DFT results

PBEsol predicts that Ni₂₂ZnB₆ [Fm3̄m, cubic] has a calculated energy band gap of 0.0 eV. r2SCAN predicts that MnNiAs [Cmc2₁, orthorhombic] has a calculated energy band gap of 0.0 eV. HSE06 predicts that beta-trilithium tantalate has a calculated energy band gap of 6.3 eV. Measurements on Li3TaO4 (C2/c) find a smallest direct gap of 4.85 eV (diffuse reflectance). r2SCAN+rVV10 gives Li₂SiH₄Cl₂ [P3, trigonal] a calculated energy band gap of 6.1 eV. r2SCAN+rVV10 gives Zr3Pt4Sb4 [I-42m] a calculated energy band gap of 1.2 eV. HSEsol predicts that LiBaSb [P-6m2] has a calculated energy band gap of 1.2 eV. HSE06 predicts that ordered AuI₀.₇₅Cl₀.₂₅ [Cmm2, orthorhombic] has a calculated energy band gap of 2.1 eV. HSE06 gives KVN2 [I-42d] a calculated energy band gap of 1.6 eV.